Computed values

According to r²SCAN+SOC, Cu2HgSnS4 in I-42m (uniaxial strain ε = -1% along [110]) has a volume of 21.2 Å3/atom.

According to r2SCAN, NiSc2SiO6 in R-3 has a volume of 9.8 Å3/atom.

According to PET-MAD-S 1.6 (machine-learned potential), Ca2AuSb in Fm-3m has a volume of 26.2 Å3/atom.

At the PBEsol level, MgGa2Se4 in I-42m shows a volume of 24.7 Å3/atom.

At the MS0 level, RbAlGeBr6 in P312 shows a volume of 35.3 Å3/atom.

According to vdW-DF3-opt1, K2PdClBr3 in Amm2 has a volume of 30.7 Å3/atom.

At the vdW-DF3-opt2 level, Nb3Au in Pm-3n ((110) biaxial strain, ε = +1%) shows a volume of 17.7 Å3/atom. In experiments on unstrained Nb3Au (Pm-3n), the volume is 17.73 Å³/atom (diffraction).

According to PBEsol, Ba2LaBiO6 in R-3 has a volume of 16.8 Å3/atom.